ordered Cd0.25Zn0.75O (space group R-3m, No. 166), biaxially strained by +1% in the (0001) plane by r²SCAN → onset of strong absorption (10 per μm) 2.906 eV, reflectance at 589 nm 17.98 %, refractive index at 589 nm 2.468, extinction coefficient at 589 nm 0.095, refractive index at 193 nm 2.060, extinction coefficient at 193 nm 0.827
MoWCoAl6 (space group P2) by vdW-DF-cx → density of states within about 0.2 eV of the Fermi level 0.526 states/eV per atom
Nb5Ir4Pd (space group P4/mmm), +1% uniaxial strain along [001] by MS0 → density of states within about 0.2 eV of the Fermi level 0.802 states/eV per atom
Y2C electride (space group R-3m), -0.75% biaxial strain in the (10-10) plane by GGA-PBEsol → density of states within about 0.2 eV of the Fermi level 0.929 states/eV per atom, mean Fermi velocity 2.290 10⁵ m/s, energy relative to the unstrained cell 1.001 meV/atom, mean in-plane stress, positive in tension -0.968 GPa
LuCoGa5 (space group P4/mmm, No. 123) by DFT-LDA (remark: doubtful: it includes the strain energy of another functional's geometry) → formation energy -0.51 eV/atom
Rb4OsO4 (space group C2/m, No. 12) by vdW-DF-cx → largest spin moment on one atom 1.220 μB
PtPd5As (space group P4/mmm, No. 123) by TM → formation energy -0.20 eV/atom
Na3TaSe3Te (space group Cmc21) by r²SCAN → volume 27.8 Å³/atom
Sn2Zr2Se7Te (space group Pm, No. 6) by vdW-DF2 (remark: doubtful: it includes the strain energy of another functional's geometry) → formation energy -0.66 eV/atom
NbSe2 (space group C2/m, No. 12) by PBEsol+DMFT → calculated band gap 0.00 eV; vs experiment: NbSe2 (P63/mmc): band gap = 0 eV (a metal, no gap)
La4Pd3Rh (space group P-1, No. 2), biaxially strained by -2% in the (001) plane by MACE-MPA-0 (machine-learned potential) → volume 25.2 Å³/atom
PtCuAl (space group Imma), at 5 GPa by GGA-PBEsol → volume 12.9 Å³/atom